First-principles data

Formula & Symmetry & Method & Remark & top zone-centre optical mode [1/cm] & observed \\
\hline
SrGaGeH & P3m1 & r2SCAN meta-GGA & without LO-TO splitting & 1200 & - \\
MgMn2Ge4O12 & C2 & r2SCAN+U & without LO-TO splitting & 925 & - \\
Sc(NH$_{3}$)Br$_{3}$ & P$\bar{1}$ & r2SCAN+rVV10 & without LO-TO splitting & 3492 & - \\
BaTeSe$_{3}$ & Pnma & r2SCAN+rVV10 & without LO-TO splitting & 236 & - \\
Na$_{4}$P$_{2}$S$_{6}$ & C2/m & r2SCAN meta-GGA & without LO-TO splitting & 571 & - \\
MgCdTe2 & R3m & r2SCAN+rVV10 & without LO-TO splitting & 254 & - \\
Na$_{2}$MgB$_{4}$N$_{4}$H$_{20}$ & I4$_{1}$/a & r2SCAN meta-GGA & has imaginary modes; without LO-TO splitting & 3508 & - \\
InGaCl4 & Pnma & r2SCAN+rVV10 & has imaginary modes; without LO-TO splitting & 390 & - \\
CaScS$_{2}$F & P4/nmm & r2SCAN meta-GGA & without LO-TO splitting & 464 & - \\
PON & I212121 & r2SCAN meta-GGA & without LO-TO splitting & 1283 & - \\
K$_{2}$GeSe$_{3}$ & P$\bar{1}$ & r2SCAN+rVV10 & without LO-TO splitting & 316 & - \\
InVO$_{4}$ & C2/m & r2SCAN meta-GGA & has imaginary modes; without LO-TO splitting & 937 & InVO4 (Cmcm): highest zone-centre phonon = 918 cm⁻¹ (Raman) \\